orthorhombic chromium monoboride
functional: OFR2
density of electronic states g(E) within roughly 0.2 eV on either side of the Fermi level: 0.641 states/eV per atom
mean Fermi speed: 3.446 10⁵ m/s

La2GaAl2Ge (P-6m2), (11-20) surface, 4.3 Å film
functional: r²SCAN
density of electronic states g(E) within roughly 0.2 eV on either side of the Fermi level: 0.832 states/eV per atom

Al₂AgAu₂Sr, slab cut parallel to the (112̄0) plane, t ≈ 9 Å, outermost Ag atoms replaced with Mg
functional: mBEEF
remark: doubtful
density of electronic states g(E) within roughly 0.2 eV on either side of the Fermi level: 0.396 states/eV per atom

GaPtZr₄ (#124), (101) face, thickness t = 8.4 Å
functional: r²SCAN
density of electronic states g(E) within roughly 0.2 eV on either side of the Fermi level: 1.010 states/eV per atom

YbPt2B (P6222), (11-20) surface, 6.2 Å film
functional: HSE
remark: doubtful
density of electronic states g(E) within roughly 0.2 eV on either side of the Fermi level: 0.285 states/eV per atom

Y2Pd2In, (100) film, about 8 Å thick
functional: HSE
density of electronic states g(E) within roughly 0.2 eV on either side of the Fermi level: 0.500 states/eV per atom

TaFeTe2 (P3m1)
functional: TASK
density of electronic states g(E) within roughly 0.2 eV on either side of the Fermi level: 0.248 states/eV per atom
mean Fermi speed: 1.717 10⁵ m/s
spin polarisation in the vicinity of the Fermi level: -98.65 %
maximum spin magnetic moment on a single atom: 1.984 μ_B

Mg3La4Sc (P4/mmm), (110) surface, 11.0 Å film
functional: r²SCAN
density of electronic states g(E) within roughly 0.2 eV on either side of the Fermi level: 1.193 states/eV per atom

AlFe₂B₂ (#127)
functional: HISS
density of electronic states g(E) within roughly 0.2 eV on either side of the Fermi level: 0.120 states/eV per atom
spin polarisation in the vicinity of the Fermi level: 9.72 %
maximum spin magnetic moment on a single atom: 1.905 μ_B
lab value: AlFe2B2 (Cmmm): ordered moment = 1.3 μB (for Fe, 8 K, neutron powder diffraction)

In₂Pt₂Sr (#12), (110) face, thickness t = 12.1 Å
functional: r2SCAN+SOC
density of electronic states g(E) within roughly 0.2 eV on either side of the Fermi level: 0.494 states/eV per atom

InNiCoSb (#4)
functional: GGA-PBEsol
density of electronic states g(E) within roughly 0.2 eV on either side of the Fermi level: 0.603 states/eV per atom

Zr2Ni4ZnAl (P-3m1), (11-20) surface, 10.1 Å film
functional: r2SCAN-L
density of electronic states g(E) within roughly 0.2 eV on either side of the Fermi level: 0.715 states/eV per atom

AuCu3-type YSn3 (Pm-3m)
functional: r²SCAN
density of electronic states g(E) within roughly 0.2 eV on either side of the Fermi level: 0.523 states/eV per atom
mean Fermi speed: 7.784 10⁵ m/s

Sn₂In₃Au₃ (#25)
functional: EV93
density of electronic states g(E) within roughly 0.2 eV on either side of the Fermi level: 0.403 states/eV per atom

Ga₂Pd₄LaCa (#187), (112̄0) face, thickness t = 4.4 Å
functional: TM
density of electronic states g(E) within roughly 0.2 eV on either side of the Fermi level: 0.592 states/eV per atom

Cu₉Ag (#123), (101) face, thickness t = 7.7 Å
functional: r²SCAN
remark: doubtful: the k-mesh, or the interpolation on it, may be too coarse
density of electronic states g(E) within roughly 0.2 eV on either side of the Fermi level: 0.302 states/eV per atom

TiMoSi4 (C2/m), (100) surface, 13.5 Å film
functional: r²SCAN
density of electronic states g(E) within roughly 0.2 eV on either side of the Fermi level: 0.493 states/eV per atom

Mo₅Nb (#12), (010) face, thickness t = 8.9 Å
functional: GGA-PBEsol
remark: doubtful
density of electronic states g(E) within roughly 0.2 eV on either side of the Fermi level: 0.779 states/eV per atom

TiSiSb (#129), (100) face, thickness t = 7.2 Å
functional: SOGGA
density of electronic states g(E) within roughly 0.2 eV on either side of the Fermi level: 0.720 states/eV per atom

CoFeTe₄ (#10)
functional: r²SCAN
density of electronic states g(E) within roughly 0.2 eV on either side of the Fermi level: 0.421 states/eV per atom
spin polarisation in the vicinity of the Fermi level: -4.20 %
maximum spin magnetic moment on a single atom: 2.261 μ_B

Bi₂In₃La (#15), (001) face, thickness t = 9.2 Å
functional: HSE
density of electronic states g(E) within roughly 0.2 eV on either side of the Fermi level: 0.287 states/eV per atom

GaNi₄Pt₄ (#139), (100) face, thickness t = 7.8 Å
functional: HSE
remark: doubtful: the cells may be in different spin or electronic states, so their differences needn't come from the stated change
density of electronic states g(E) within roughly 0.2 eV on either side of the Fermi level: 0.310 states/eV per atom
spin polarisation in the vicinity of the Fermi level: -4.05 %
maximum spin magnetic moment on a single atom: 1.240 μ_B

InZnLaCa, slab cut parallel to the (110) plane, t ≈ 8 Å, outermost Ca atoms replaced with Sr
functional: HSE
density of electronic states g(E) within roughly 0.2 eV on either side of the Fermi level: 0.456 states/eV per atom

Bi₄Ni (#125)
functional: HSE
density of electronic states g(E) within roughly 0.2 eV on either side of the Fermi level: 0.376 states/eV per atom

Hf2NbGe (P4/mmm), (110) surface, 7.4 Å film
functional: GGA-PBEsol
density of electronic states g(E) within roughly 0.2 eV on either side of the Fermi level: 0.875 states/eV per atom

ZrHfCN (#119), (100) face, thickness t = 4.6 Å
functional: GGA-PBEsol
remark: doubtful
density of electronic states g(E) within roughly 0.2 eV on either side of the Fermi level: 0.330 states/eV per atom

Nb₃C₂ (#167), (0001) face, thickness t = 12.5 Å
functional: HSE
density of electronic states g(E) within roughly 0.2 eV on either side of the Fermi level: 0.329 states/eV per atom

CoCrO4 (Cmcm), (110) surface, 4.5 Å film
functional: GGA-PBEsol
density of electronic states g(E) within roughly 0.2 eV on either side of the Fermi level: 0.343 states/eV per atom
spin polarisation in the vicinity of the Fermi level: 14.31 %
maximum spin magnetic moment on a single atom: 0.456 μ_B

Pt₅Ta (#12), (010) face, thickness t = 7.8 Å
functional: mBEEF
density of electronic states g(E) within roughly 0.2 eV on either side of the Fermi level: 0.708 states/eV per atom

Hg₂Rb₄O (#12), (110) face, thickness t = 12.4 Å
functional: GGA-PBEsol
density of electronic states g(E) within roughly 0.2 eV on either side of the Fermi level: 0.439 states/eV per atom

Ni₃Rh (#194), (0001) face, thickness t = 6.1 Å
functional: GGA-PBEsol
density of electronic states g(E) within roughly 0.2 eV on either side of the Fermi level: 1.685 states/eV per atom
spin polarisation in the vicinity of the Fermi level: -62.85 %
maximum spin magnetic moment on a single atom: 0.922 μ_B

WV₂ (#194), (101̄0) face, thickness t = 4.2 Å
functional: HSE
density of electronic states g(E) within roughly 0.2 eV on either side of the Fermi level: 0.894 states/eV per atom